Compound; Symmetry; System; Theory; Remark; Result; experiment
AgAl; P-6m2; -; DFT (PBEsol); -; volume per atom 16.2 Å³/atom; AgAl (R-3m): volume = 17.18 Å³/atom (diffraction)
IrSbS; Pmn21; (100) facet, 7.7 Å thick film; DFT (LDA); -; surface energy per unit area 1.70 J m⁻²; -
potassium nitrate phase IV; Pnma; (010) facet, 7.9 Å thick film; PBE+D3(BJ); doubtful: it includes the strain energy of another functional's geometry; surface energy per unit area 0.40 J m⁻²; -
ordered Cd0.25Zn0.75O; Cm; -; LAK; doubtful: it includes the strain energy of another functional's geometry; formation energy -1.67 eV/atom; -
ordered In0.25Ga0.75Sb; P-43m; -; DFT (PBEsol); -; compression modulus 49 GPa; -
Bi3SbS2Te4; Cm; sheet, 1 layer; SevenNet-0+D3(BJ) (machine-learned potential); -; energy of cleavage 0.41 J m⁻²; -
erbium tantalate; I-4m2; (100) facet, 8.0 Å thick film; DFT (PBEsol); -; "average nearest-neighbour interatomic distance 1.965 Å; geometric slab thickness excluding atomic radii 6.895 Å; minimum atomic pair distance r_min 1.814 Å"; -
ordered W0.5Mo0.5Te2; -; Sb on the Mo site in a sheet, substitution level 1/6; DFT (PBE); -; DOS within ~0.4 eV of EF 0.353 states/eV per atom; -
GaAl2N3; Cmc21; (100) facet, 9.4 Å thick film; DFT (PBEsol); -; surface energy per unit area 2.43 J m⁻²; -
Al7InGa2P10; Pm; -; MACE-MPA-0+D3(BJ) (machine-learned potential); -; volume per atom 20.7 Å³/atom; -
HfMo2Si6; C222; (001) facet, 13.0 Å thick film; DFT (r2SCAN); -; DOS within ~0.2 eV of EF 0.359 states/eV per atom; -
BiSb3Se3Te3; -; neutral Se-on-Sb antisite defect (next to 3 Se) in a sheet, 20-atom cell, chemical potentials of the pure elements; PBEsol+D3(BJ); doubtful: it includes the strain energy of another functional's geometry; defect formation enthalpy ΔHf 1.37 eV; -
ordered GaTe0.5Se0.5; P3m1; sheet, N = 4 layers; HSE06@PBE; -; computed energy gap 1.21 eV; GaTe0.5Se0.5 (alloy, monoclinic, C2/m): band gap = 1.8 eV (nanostructure, photoluminescence)
titanium monosilicide; Cmmm; (100) facet, 7.2 Å thick film; DFT (PBEsol); -; "average nearest-neighbour interatomic distance 2.621 Å; geometric slab thickness excluding atomic radii 5.482 Å; minimum atomic pair distance r_min 2.590 Å"; -
MoSTe; P3m1; -; r²SCAN+rVV10; -; DOS within ~0.4 eV of EF 0.110 states/eV per atom; -
CoIrNi6Ge4Si4; Pm; -; DFT (LDA); doubtful: it includes the strain energy of another functional's geometry; excess enthalpy over a mechanical mixture of Pm CoNi3Ge2Si2 and Pm IrNi3Ge2Si2 0.629 meV atom⁻¹; -
ordered Mg0.5Cd0.25Zn0.25S; R-3m; (11-20) facet, 7.4 Å thick film; LAK; doubtful: it includes the strain energy of another functional's geometry; surface energy per unit area 0.65 J m⁻²; -
α-TiPt; -; (100) facet, 4.6 Å thick film; DFT (PBEsol); -; DOS within ~0.2 eV of EF 1.549 states/eV per atom; -
SnSi2; C2/m; neutral Cu at an interstitial site, supercell of 36 atoms, under tin-rich conditions; DFT (PBE); -; defect formation enthalpy ΔHf 1.28 eV; -
platinum; Fm-3m; (001) facet, 3.9 Å thick film; EAM (force field); -; surface energy per unit area 1.59 J m⁻²; Pt (Fm-3m): mean surface energy = 2.28 J/m² (solid at melting point)
MgZnSnO4; Pmc21; -; MACE-MPA-0 (machine-learned potential); -; volume per atom 11.9 Å³/atom; -
ScAuGe; F-43m; (110) facet, 4.4 Å thick film; DFT (PBE); -; electron affinity (EA) 3.80 eV; -
PdNi; P-6m2; Co on the Ni site, substitution level 1/18; DFT (PBEsol); -; "DOS within ~0.4 eV of EF 1.609 states/eV per atom; spin polarization near EF -62.47 %; largest local spin magnetic moment μ_spin 2.018 μB"; -
Ga3Te2Se; -; Cl on the Te site (site 4 of 4) in a sheet, substitution level 1/12; DFT (PBEsol); -; "lattice parameter along the a axis 3.988 Å; lattice parameter b 23.00 Å; height difference Δz between the highest and lowest atoms 5.521 Å; average distance from the dopant site to its 3 nearest neighbors 2.545 Å; per-atom area change ΔA/A0 0.560 %"; -
TaNbVN3; R3; Hf substituting for Ta, 1 in 4; DFT (r2SCAN); doubtful; DOS within ~0.4 eV of EF 0.211 states/eV per atom; -
ordered Al0.75Ga0.25P0.75As0.25; Amm2; -; HSE03; -; computed energy gap 1.77 eV; -
Sr2CuO4; I4/mmm; -; DFT (PBE); doubtful; DOS within ~0.2 eV of EF 0.486 states/eV per atom; -
WRuO4; Cmmm; P on the O site (next to 2 Ru and 1 W), with 25% phosphorus; MS2; -; DOS within ~0.4 eV of EF 0.453 states/eV per atom; -
ordered Sn0.5Ge0.5Al0.5In0.5O3; R3; -; SevenNet-0 (machine-learned potential); -; "second-order elastic constant C44 33.16 GPa; frequency of the highest optical mode at Γ in the computed cell 611.1 1/cm; excess enthalpy over a mechanical mixture of R3 SnIn2GeO6 and R3 SnAl2GeO6 -20.50 meV atom⁻¹; Poisson's ratio (Voigt–Reuss–Hill average) 0.351; aggregate compressional wave velocity VP 5.540 km s⁻¹; speed of sound (shear waves, polycrystal) 2.658 km s⁻¹"; -
MgZnGa4O8; F-43m; -; SevenNet-0 (machine-learned potential); -; compression modulus 161 GPa; -
In2GaAs3; I-4m2; neutral As interstitial, 30-atom cell, from the pure elements; DFT (PBEsol); -; defect formation enthalpy ΔHf 2.47 eV; -
NbTaC2; P4/mmm; -; DFT (PBEsol); -; "DOS within ~0.2 eV of EF 0.341 states/eV per atom; mean carrier speed at the Fermi energy 8.587 10⁵ m/s"; -